Simulation summary

In experiments on CsBe2(BO3)F2 (R32), the volume is 13.58 Å³/atom (293 K, diffraction).
Q: What does r2SCANh give for CsBe2(BO3)F2 (R32)?
A: The cell volume per atom is 13.6 Å^3/atom.

Task: estimate the r2SCAN result for SrNiAl4 (Cmcm).
Answer: computed energy gap 0.00 eV

Q: What does r2SCAN+rVV10 give for BiSe2 (C2/m)?
A: The formation energy per atom is -0.35 eV per atom.

Q: What does r2SCAN give for Cu2CdSiSe4 (Pmn21)?
A: The r2SCAN electron-phonon coupling constant λ at a doping of 0.1 holes per atom is 0.30, the ω_log (r2SCAN, 0.1 holes/atom) is 9.9 meV, the superconducting Tc from an anisotropic r2SCAN calculation at a hole concentration of 0.1 per atom is 0.0 K and the superconducting Tc at 0.1 holes/atom (r2SCAN) is 0.0 K.

Q: What does r2SCAN give for the (10-10) surface plane of Sc3Ni2In3 (P-62m) (non-spin-polarized)?
A: The E_surf is 1.28 J m-2.

Q: What does r2SCAN give for C14 MgCo2 (P63/mmc)?
A: The width of the spectral range with hyperbolic behavior is 0.00 eV, the CIELAB chroma is 2, the lightness L* is 83, the redness (a*) is 0.00, the b* component in CIE L*a*b* color space is -2 and the smallest principal value of ħω_p is 6.01 eV.

Q: What does r2SCAN+rVV10 give for Ni3GeS (Pmc21)?
A: The formation energy per atom is -0.32 eV per atom.

Q: What does r2SCAN+rVV10 give for double perovskite Ba2ZnMoO6?
A: The net magnetization is 0.00 Bohr magnetons per atom.